Computed values

1. monoclinic Ga$_{3}$AlN$_{4}$ (gallium aluminum nitride) in Cm, #8, -1.2% uniaxial strain along [001]: HSE06@PBE calculated band gap 3.74 eV [measured: Ga3AlN4 (alloy, P63mc): band gap 3.95 eV (film, 106 nm, 300 K, spectroscopic ellipsometry)]